Crystal; Space group; System; Functional; Remark; Result; experiment
trigonal TiMoS2Se2; P3m1; +1.5% axial strain along [11-20] at fixed cross-section; PBE+D3(BJ); -; "avg. NN distance rNN 2.465 Å; minimum first-shell distance around S 2.399 Å; distance from S to its farthest first-shell neighbor 2.434 Å"; -
GeSnO4; Cmmm; -; HSE06; -; theoretical minimum direct energy gap 2.779 eV; -
tetragonal ordered GaP0.5Sb0.5; P-4m2; ordered P-4m2 structure with 50% unlike-atom pairs; r2SCAN; -; "calculated density 4.995 g cm⁻³; avg. NN distance rNN 2.477 Å; a 4.095 Å; cell parameter along the c axis 23.17 Å"; -
Ga3PAsSb; P3m1; on the lattice of Al3PAsSb; LDA; -; density of states within about 0.2 eV of the Fermi energy 0.033 states/eV per atom; -
hexagonal MoSSe; P-6m2; under biaxial strain of +3% in the (0001) plane, other dimensions fixed; PET-OMAD-S+D3(BJ) (machine-learned potential); -; "strain energy per atom 25.36 meV atom⁻¹; mean biaxial stress (tension positive) 7.312 GPa"; -
NaLiAsPN4; I-4; -1.5% uniaxial strain along [001]; PBEsol; doubtful; orientationally averaged effective hole mass (harmonic average) 1.311 mₑ; -
trigonal BiGe2InTe5; P3m1; -; LAK; doubtful: the gap is so narrow that the bands may be inverted; orientationally averaged effective hole mass (harmonic average) 0.381 mₑ; -
InAl2F9; P4/mmm; at 3 GPa; PBEsol; -; "a 3.814 Å; cell parameter along the c axis 11.23 Å; calculated density 3.455 g cm⁻³; avg. NN distance rNN 1.847 Å; minimum first-shell distance around Al 1.761 Å; distance from Al to its farthest first-shell neighbor 1.907 Å"; -
tetragonal perovskite PbTiO3; -; under uniaxial strain of +1.5% in the [110] direction; PBE; without LO-TO splitting; highest-frequency Γ mode without LO–TO splitting 746 cm⁻¹; unstrained PbTiO3 (tetragonal perovskite, P4mm): highest zone-centre phonon = 626.8 cm⁻¹ (ceramic, 300 K, unpolarised Raman)
monoclinic ordered Si0.25Ge0.75; C2/m; -; PBE; -; theoretical minimum direct energy gap 0.161 eV; -
rhombohedral Li2MgMnPd4; R-3m; under biaxial strain of -3.6% in the (0001) plane, other dimensions fixed; PBEsol; -; net magnetic moment μ 0.5 μB per atom; -
monoclinic Sn5O6; P21/c; under uniaxial strain of +1% in the [001] direction; PBE+D3(BJ); -; "strain energy per atom 0.320 meV atom⁻¹; stress along the uniaxial loading direction (positive for tension) 0.679 GPa"; -
SnSi4C5; R3m; +3% uniaxial strain along [11-20]; PBEsol; -; theoretical bandgap energy 0.7 eV; -
YTaAg3Ga3; P-4m2; +1% biaxial strain in the (110) plane; r2SCAN; -; "a 4.340 Å; cell parameter along the c axis 7.899 Å; calculated density 8.959 g cm⁻³; avg. NN distance rNN 2.850 Å; minimum first-shell distance around Y 3.015 Å; distance from Y to its farthest first-shell neighbor 3.116 Å"; -
trigonal TiCr3Al2C2; P3m1; under uniaxial strain of +2.4% in the [11-20] direction; PET-OMAD-S (machine-learned potential); -; mean atomic volume 12 Å3/atom; -
HgCd2S2Se; P3m1; -; PET-OMat-S (machine-learned potential); -; mean atomic volume 28 Å3/atom; -
rhombohedral LaAlO3; R-3c; -; HSE06; -; theoretical minimum direct energy gap 5.544 eV; band gap = 5.6 eV (single crystal, optical measurement)
CuO; P42/mmc; -0.75% biaxial strain in the (001) plane; PBE; -; "a 2.930 Å; cell parameter along the c axis 5.188 Å; calculated density 5.930 g cm⁻³; avg. NN distance rNN 1.957 Å; minimum first-shell distance around Cu 1.957 Å; distance from Cu to its farthest first-shell neighbor 1.957 Å"; unstrained CuO (C2/c): density = 6.5 g/cm³ (298 K)
rhombohedral ScTaPd2Si2; R3m; -; PET-OMat-S (machine-learned potential); -; lowest optical-branch frequency at the BZ center (negative for an imaginary mode) 81.46 cm⁻¹; -
AgNbO3; P4/mbm; -; LDA; doubtful: it includes the strain energy of another functional's geometry; formation energy per atom -2.2 eV atom⁻¹; -
trigonal ordered WSe0.5Te1.5; P3m1; -; rVV10; -; "a 3.534 Å; cell parameter along the c axis 13.99 Å; calculated density 9.104 g cm⁻³; avg. NN distance rNN 2.708 Å; minimum first-shell distance around Se 2.605 Å; distance from Se to its farthest first-shell neighbor 2.605 Å"; -
orthorhombic PdSn4; Ccce; -1.5% axial strain along [001] at fixed cross-section; r2SCAN; -; "avg. NN distance rNN 2.795 Å; minimum first-shell distance around Sn 2.795 Å; distance from Sn to its farthest first-shell neighbor 2.800 Å"; -
antifluorite Mg2Ge; -; -; LDA; -; orientationally averaged effective hole mass (harmonic average) 0.163 mₑ; hole mass = 0.31 m_e (quoted in a review)
CdI2-type HfS2; -; -; HSEsol; -; theoretical bandgap energy 1.6 eV; band gap = 1.96 eV (n-type)